Computed values

With DFT-PBEsol, we obtain for FeCo2Pb in Fm-3m a θD^el of 241.6 K.
Calculations on Ga2 N3 Sc1 Zr6 in C2/m, monoclinic with DFT-PBEsol yield a θD^el of 383.1 K.
With DFT-PBEsol, we obtain for Ba1 O12 Sr1 Ta4 in P2/m, monoclinic a θD^el of 394.3 K.
With PET-OMAD-S (machine-learned potential), we obtain for SiC in Pnnm a θD^el of 1044 K. Measurements on SiC (phase not stated) find a Debye temperature of 1200 K (298 K).
Calculations on Ir1 Rh1 W2 in P4/mmm, tetragonal with DFT-PBEsol yield a θD^el of 428.4 K.
Calculations on K2 Li1 Na1 S1 Se1 in Pmm2, orthorhombic with vdW-DF-C09 yield a θD^el of 278.5 K.
With DFT-HSE06, we obtain for Br1 Ca3 Cl1 S2 in Cm, monoclinic a θD^el of 299.8 K.
With DFT (LDA), we obtain for Mg2SrWO6 in C2/m a θD^el of 452.3 K.
Calculations on WSi3C4 in Amm2 with DFT-HSE06 yield a θD^el of 691.3 K.
Calculations on As4 Be1 Si2 Zn1 in I-4, tetragonal with DFT-PBEsol yield a θD^el of 410.1 K.
Calculations on Hf1 Li4 S4 in I-42m, tetragonal with HSE12s yield a θD^el of 274.6 K.
With DFT-PBEsol, we obtain for Li2CaSe2 in P-3m1 a θD^el of 354.5 K.
With DFT-HSE06, we obtain for C1 Ge3 Sn2 in P3m1, trigonal a θD^el of 329.5 K.
Calculations on MgCa2F6 in P-31m with DFT-PBEsol yield a θD^el of 485.6 K.
With DFT-PBEsol, we obtain for Cu1 Pt1 Zr4 in Cmmm, orthorhombic a θD^el of 279.6 K.
With DFT-HSE06, we obtain for HfZrNiSi3 in Amm2 a θD^el of 381.4 K.
Calculations on Ge3 Sn1 in R3m, rhombohedral with DFT-PBEsol yield a θD^el of 287.1 K.
Calculations on MgCdZn2O4 in P-42m with DFT-PBEsol yield a θD^el of 353.4 K.
With DFT-PBEsol, we obtain for Ca2 I1 P1 in P-3m1, trigonal a θD^el of 223.9 K.
Calculations on Cl2 F2 Pd1 Rb2 in Pmm2, orthorhombic with DFT-PBEsol yield a θD^el of 178.6 K.
With PET-OMAD-S (machine-learned potential), we obtain for titanium(IV) oxide(B) in C2/m, monoclinic a θD^el of 596.1 K. In experiments on TiO2 (tetragonal), the Debye temperature is 758 K (4 K).
With DFT-PBEsol, we obtain for C1 Si1 V2 in Pmn21, orthorhombic a θD^el of 640.1 K.
Calculations on Br1 Cl3 Cs1 Rb1 Tl2 in Pm, monoclinic with DFT-PBEsol yield a θD^el of 125.5 K.
With SevenNet-0 (machine-learned potential), we obtain for Rb2 S4 Sc1 Y1 in P2/m, monoclinic a θD^el of 301.6 K.
Calculations on Al1 Ga4 P5 in Imm2, orthorhombic with GFN1-xTB (tight binding) yield a θD^el of 396.7 K.
With DFT-r2SCAN, we obtain for monoclinic hafnium(IV) oxide (pressure: 2 GPa) a θD^el of 479.6 K. When HfO2 (P21/c) at ambient pressure is measured, the Debye temperature is 484 K (polycrystal, from elastic constants, from sonic-resonance elastic moduli).
Calculations on H6 Lu1 Rh1 in R-3m, rhombohedral with SG4 yield a θD^el of 434.6 K.
With DFT-PBEsol, we obtain for Ga1 Pd2 Si1 in P4/mmm, tetragonal a θD^el of 264.0 K.
With DFT-PBEsol, we obtain for Pb8 S1 Se3 Te4 in R-3m, rhombohedral a θD^el of 196.3 K.
With DFT-PBEsol, we obtain for V5Pd in Cmmm a θD^el of 458.4 K.
With DFT-PBEsol, we obtain for Pt1 S4 Sn1 in Imma, orthorhombic a θD^el of 267.8 K and an orientationally averaged effective hole mass (harmonic average) of 0.637 m0.
Calculations on VRu2Zn in P4/mmm with vdW-DF3-opt2 yield a θD^el of 424.4 K.